Computed values

When cubic gallium monoiodide (GaI) (space group Fm-3m) is calculated with r2SCAN+rVV10, the ΔHf is -0.27 eV/atom. When cubic potassium azide (KN3) (space group Pa-3) is calculated with r2SCAN+rVV10, the ΔHf is -0.20 eV/atom. As measured, KN3 (I4/mcm) has a formation enthalpy of -0.33 kcal/mol, or -0.00358 eV/atom. When the (130) surface of GdNiAl2 (space group Cmcm) is calculated with r2SCAN meta-GGA, the r2SCAN E_act for NH3_ads dissociation is 0.86 eV, the r2SCAN E_act for surface dissociation of NH3 (gas-phase initial state) is 0.00 eV, the r2SCAN final-state (FS) energy of NH3 split into neighbouring adsorbates is -1.92 eV, the NH3 dissociation TS energy (r2SCAN) is -0.15 eV and the adsorption energy of the undissociated NH3 molecule with the r²SCAN meta-GGA is -1.01 eV. We ran r2SCAN meta-GGA on orthorhombic ruthenium diboride and found that its volume is 9.0 Å³/atom. Experimentally, it has a volume of 8.97 Å³/atom (diffraction).